DFT results

1. ordered Mg0.75Zn0.25O [#44], at 4 GPa: WC calculated Eg (direct) 2.852 eV
2. Ti4WCu3 [#123]: LDA (remark: doubtful: it includes the strain energy of another functional's geometry) formation enthalpy -0.05 eV/atom
3. RbNaAuBi [#40]: PBEsol formation enthalpy -0.32 eV/atom
4. ScRhTe [#216]: PBEsol formation enthalpy -1.09 eV/atom
5. Ag2SiSe3 [#44]: r2SCAN cell volume per atom 24.7 Å³ per atom
6. PbGe3 [#166]: MACE-MPA-0 (machine-learned potential) lowest zone-center optical phonon frequency (negative if imaginary) 25.09 1/cm
7. Fr2LuInI6 [#225]: r2SCAN harmonic mean of the directional hole effective masses 0.517 m₀
8. B-niobium(V) oxide: PBEsol lowest zone-center optical phonon frequency (negative if imaginary) 104.5 1/cm
9. Sc3Ti3W2Zn4 [#139]: PET-OMat-S (machine-learned potential) formation enthalpy -0.10 eV/atom
10. B20 NiSi [P213]: TM cell volume per atom 11.1 Å³ per atom [observed: NiSi (Pnma): volume = 12.09 Å³/atom (diffraction)]
11. In2Ga3AsBi4 [#44]: HSE06 (remark: doubtful: it includes the strain energy of another functional's geometry) formation enthalpy -0.08 eV/atom
12. ordered Fe2Ga2Si0.5Ge0.5 [#12]: HSE06 (remark: not the ground state) net magnetic moment μ 0.98 μ_B/atom